Formula, Space group, System, Method, Remark, Result, experiment
Y2Ni8GaAl, Cmmm, -, PBEsol, -, volume 13.6 Å³ per atom, -
ordered Sn₀.₅Si₀.₅S₂, "C2, no. 5", -, PBEsol, -, mean electron mass 0.62 electron masses, -
LiTaO3, Cmcm, -, AM05, -, energy relative to the R3c structure 176.0 meV/atom, -
InSbSTe2, -, sheet, PBE, -, lattice constant a 4.196 Å; mean distance to the nearest neighbour 2.865 Å; height between the outermost atoms 6.827 Å, -
Zn₅HgSe₆, "Pm, no. 6", -, PET-OMat-S (machine-learned potential), -, volume 24.7 Å³ per atom, -
ordered Sn₀.₅Si₁.₅GeC, "Cm, no. 8", -, MACE-MPA-0 (machine-learned potential), -, volume 16.2 Å³ per atom, -
TiSiC2, P63mc, +0.8% biaxial strain in the (11-20) plane, SCAN, -, "hole mass (harmonic mean over directions) 1.502 m_e; energy relative to the unstrained cell 2.002 meV/atom; mean in-plane stress, positive in tension 3.419 GPa", -
α-Bi₂SeO₅, "Aem2, no. 39", uniaxial [001] strain of +1%, PBE+D3(BJ), -, volume 16.2 Å³ per atom, "unstrained Bi2SeO5 (Aem2): volume = 15.91 Å³/atom (293 K, diffraction)"
AuCu3-type Ga₃Lu, -, -, PBEsol, -, elastic constant C44 45.88 GPa; Poisson's ratio (Hill average) 0.257; longitudinal speed of sound in a polycrystal 3.925 km/s; transverse speed of sound in a polycrystal 2.243 km/s; elastic Debye temperature 284.8 K, "Debye temperature = 232 K (cubic AuCu3-type, single crystal, calorimetric, specific heat)"
CuTi, "P6̄m2, no. 187", -, LDA, -, lattice constant a 2.606 Å; lattice constant c 4.481 Å; density 7.018 g/cm³; mean distance to the nearest neighbour 2.606 Å, CuTi (amorphous): density = 6.25 g/cm³
ordered Na₀.₅Li₀.₅SbF₆, "R3̄m, no. 166", -0.8% biaxial strain parallel to (101̄0), PBE, doubtful, hole mass (harmonic mean over directions) 4.469 m_e, -
Cu2HgHfS4, I-42m, -, SevenNet-l3i5 (machine-learned potential), -, volume 21.7 Å³ per atom, -
TiWTaC3, C2/c, -, PBEsol, -, energy of formation -0.56 eV per atom, -
titanium (Ti), "Im3̄m, no. 229", -, PBE+rVV10L, -, density of states within about 0.2 eV of the Fermi level 2.273 states/eV per atom; mean Fermi velocity 2.997 10⁵ m/s, -
TiAgCs₂F₆, "Fm3̄m, no. 225", -, PBEsol, -, net moment 0.10 μB per atom, -
MgPbS₂, "P3m1, no. 156", -, PBEsol, -, energy of formation -0.82 eV per atom, -
aluminium antimonide (AlSb), -, -, rSCAN, doubtful: it includes the strain energy of another functional's geometry, energy relative to the wurtzite structure -7.93 meV/atom, -
Os₂HoGe₂, "I4/mmm, no. 139", -, MACE-MPA-0 (machine-learned potential), -, energy of formation -0.39 eV per atom, -
divanadium pentasulfide (V₂S₅), "Cmmm, no. 65", under 1.5 GPa, revPBE, -, density of states within about 0.2 eV of the Fermi level 0.510 states/eV per atom; spin polarisation near the Fermi level 14.95 %; largest spin moment on one atom 0.618 μB, -
VMo3Se5Te3, P3m1, -, rev-vdW-DF2, -, volume 22.2 Å³ per atom, -
ordered In₀.₂Ga₀.₂Al₀.₆As, "R3m, no. 160", -, GFN1-xTB (tight binding), -, volume 22.9 Å³ per atom, -
wurtzite InN, P63mc, -, PET-OMAD-S+D3(BJ) (machine-learned potential), -, lowest optical phonon at the zone centre (negative if imaginary) 77.86 cm⁻¹, -
ordered W₀.₅Mo₀.₅N, "P3m1, no. 156", +2% biaxial strain parallel to (0001), r2SCAN, -, volume 10.4 Å³ per atom, -
Sn₂Os₂Ho, "I4/mmm, no. 139", -, MACE-MPA-0 (machine-learned potential), -, volume 21.6 Å³ per atom, -
ordered In₀.₅Al₀.₅P₀.₅Sb₀.₅, "R3m, no. 160", lattice fixed to that of InGaPSb, r2SCAN0, -, calculated smallest direct gap 1.523 eV, -
GeSi2N4, P21/m, -1% uniaxial strain along [010], GFN1-xTB (tight binding), -, "hole mass (harmonic mean over directions) 2.110 m_e; energy relative to the unstrained cell 1.099 meV/atom; uniaxial stress, positive in tension -3.024 GPa", -
PbSiGe₂, "P4̄m2, no. 115", -, SevenNet-l3i5 (machine-learned potential), without LO-TO splitting, top optical phonon 339 cm⁻¹, -
Zr₂PbBaO₆, "Pmm2, no. 25", -, r2SCAN, doubtful, hole mass (harmonic mean over directions) 1.681 m_e, -
cadmium(II) chloride (CdCl₂), -, 2D sheet, PBE+D3(BJ), -, ionization potential 7.99 eV, -
ordered BiBr₀.₅I₀.₅Cl₂, -, "2D sheet, +1% equibiaxial in-plane strain", PBEsol, doubtful, electron affinity 4.32 eV, -
Ti₃SrBa₂O₉, "P3̄m1, no. 164", -, PBE, -, mean electron mass 0.59 electron masses, -
trigonal Se, P3121, -, PET-MAD-S 1.6+D3(BJ) (machine-learned potential), without LO-TO splitting, top optical phonon 222 cm⁻¹, "highest zone-centre phonon = 29.5 meV (trigonal, A1 mode, Raman)"